DFT results

When Pb2Cd3SnTe6 (space group P3m1) is calculated with PET-OMAD-S (machine-learned potential), the bulk modulus is 46 GPa. We ran PET-OMat-S (machine-learned potential) on MgAgP (space group P4/nmm) and found that its elastic modulus C44 is 32.83 GPa, its VRH Poisson's ratio is 0.312, its polycrystalline longitudinal sound velocity is 4.929 km s⁻¹, its polycrystalline transverse sound velocity is 2.576 km s⁻¹ and its Debye characteristic temperature from elastic data is 327.9 K. When IrSeBr (space group Pmmn) (at 1 gigapascals) is calculated with BEEF-vdW, the computed electronic band gap is 0.0 eV. Experiment gives unstrained LaScO3 (Pnma) a band gap of 6.0 eV (onset of optical conductivity). When lanthanum scandium oxide (LaScO3) (space group P3m1) (in the LaYO3 lattice) is calculated with HSE06, the computed lowest direct band-gap energy E_dir is 5.136 eV. When MoPt7 (space group I4/mmm) is calculated with SCAN (remark: doubtful: it includes the strain energy of another functional's geometry), the ΔEf is -0.2 eV per atom. When SrCd6As2 (space group P4/mmm) (at 3 GPa) is calculated with LDA, the V/N is 21 Å^3/atom. We ran r2SCAN on NiIr2Se4 (space group C2/m) and found that its lattice parameter along the a axis is 12.34 angstrom, its lattice parameter b is 3.735 angstrom, its unit-cell edge length c is 6.437 angstrom, its D_calc is 9.857 g cm⁻³, its average nearest-neighbor distance is 2.490 angstrom and its conventional unit cell angle β is 120.4 degrees. When Li2CsICl2 (space group I-42m) is calculated with HSE06, the electron effective mass is 0.40 mₑ. We ran r2SCAN on hanawaltite (Hg7O3Cl2) (-2% isotropic strain within the (001) plane) and found that its strain-induced change in total energy is 4.012 meV/atom and its mean in-plane normal stress in the tension-positive convention is -1.305 GPa. When PbGeS2O8 (space group R-3m) is calculated with WC (remark: doubtful: it includes the strain energy of another functional's geometry), the ΔEf is -1.3 eV per atom. We ran r2SCAN on Ta2Co (space group I4/mcm) (+3% uniaxial strain along [110]) and found that its strain-induced change in total energy is 7.445 meV/atom and its axial stress under uniaxial loading (tensile positive) is 5.060 GPa. In experiments on unstrained WS2 (2H, P63/mmc), the band gap is 1.3 eV (indirect). When 2H-tungsten(IV) sulfide (under +1.2% shear between [11-20] and [1-100]) is calculated with rVV10, the computed electronic band gap is 0.9 eV. We ran PBEsol on Ir2BC3 (space group Fmm2) and found that its ΔEf is 0.3 eV per atom. We ran PBEsol on Ti2AlC (space group R3m) and found that its DOS within ~0.2 eV of EF is 0.350 states/eV per atom and its mean magnitude of the group velocity on the Fermi surface is 4.069 10⁵ m/s. Measurements on unstrained PbSnO3 (Fd-3m) find a band gap of 2.8 eV (powder, UV-vis diffuse reflectance). We ran HSE06 on PbSnO3 (space group I4/mcm) (-1.5% biaxial strain in the (001) plane) and found that its computed electronic band gap is 3.1 eV. We ran PBEsol on Cr8Co (space group I4/mmm) (ε_[100] = +2.4%, uniaxial) and found that its net magnetization is 0.3 μB per atom.